DFT results

Calculations on HfTiCH2 (No. 156) with r²SCAN yield a theoretical band gap of 0.00 eV.

Calculations on Na2HgSe2 (No. 72) with GW (G0W0 from r2SCAN) yield a theoretical band gap of 2.06 eV.

With r²SCAN, we obtain for PtInSn (No. 216) a theoretical band gap of 0.00 eV.

With HSE, we obtain for KAlF4 (P4/mbm) a theoretical band gap of 9.66 eV.

With r²SCAN, we obtain for Mn2FeNi2 (No. 139) a theoretical band gap of 0.00 eV.

Calculations on LiMoO2(AsO4) (No. 33) with HSE yield a theoretical band gap of 4.29 eV.

Calculations on CsNiF5 (No. 71) with HSE yield a theoretical band gap of 1.96 eV.

With HSE, we obtain for LaCuOS (P4/nmm) a theoretical band gap of 2.89 eV. Experiment gives it an optical gap of 3.1 eV (reflectivity).

With r²SCAN, we obtain for LiAlSiS4 (No. 82) a theoretical band gap of 3.88 eV.

With r2SCAN+rVV10, we obtain for Zr2S (P63/mmc) a theoretical band gap of 0.00 eV.

Calculations on K2TiS3 (No. 15) with HSE yield a theoretical band gap of 2.12 eV.

Calculations on K3Ag3Sb2 (R-3m) with r2SCAN+rVV10 yield a theoretical band gap of 1.35 eV.

Calculations on KSbSe2 (No. 166) with HSE yield a theoretical band gap of 1.19 eV.

Calculations on MgBe(CN2)2 (No. 21) with HSE yield a theoretical band gap of 5.03 eV.

With DD-RSH-CAM with spin-orbit coupling, we obtain for ordered ZnGe0.5Si0.5As2 (No. 17) a theoretical band gap of 1.49 eV.

Calculations on Tl2Ge2Se5 (No. 15) with HSE yield a theoretical band gap of 2.12 eV. As measured, Tl2Ge2Se5 (monoclinic) has a band gap of 2.0 eV.

With rev-vdW-DF2, we obtain for Rb2LiAlH6 (No. 225) a theoretical band gap of 2.38 eV.

Calculations on Mn2ThSe4 (No. 97) with r²SCAN yield a theoretical band gap of 0.95 eV.

Calculations on Hg3In2Se6 (No. 157) with HSE yield a theoretical band gap of 0.84 eV.

Calculations on KNaS2O3 (No. 164) with HSE yield a theoretical band gap of 4.50 eV.

Calculations on Sr2MgAs2 (Cmc21) with r2SCAN+rVV10 yield a theoretical band gap of 1.56 eV.

With r2SCAN+rVV10, we obtain for Ba3In2O5Cl2 (No. 199) a theoretical band gap of 3.19 eV.

With r²SCAN, we obtain for CaLa3Ni2N2 (No. 38) a theoretical band gap of 0.00 eV.

Calculations on ScSBr (No. 59) with HSE yield a theoretical band gap of 3.19 eV.

Calculations on ordered Ta0.5Nb0.5OI2 (No. 8) with r2SCAN+rVV10 yield a theoretical band gap of 0.99 eV.

With r²SCAN, we obtain for rubidium ditungstate (No. 14) a theoretical band gap of 2.97 eV.

Calculations on Ga3AsP2 (No. 156) with HSE yield a theoretical band gap of 2.04 eV.

Calculations on LiBi2O5 (No. 15) with r²SCAN yield a theoretical band gap of 0.00 eV.

Calculations on KGa2I3Br4 (No. 1) with evGW0 yield a theoretical band gap of 5.61 eV.

Calculations on LiRh (No. 62) with r2SCAN+rVV10 yield a theoretical band gap of 0.00 eV. As measured, LiRh (P-6m2) has a band gap of 0 eV (a metal, no gap).

With r²SCAN, we obtain for Li2PbZrF8 (No. 82) a theoretical band gap of 5.54 eV.

Calculations on KGaAsH (No. 156) with HSE yield a theoretical band gap of 1.89 eV.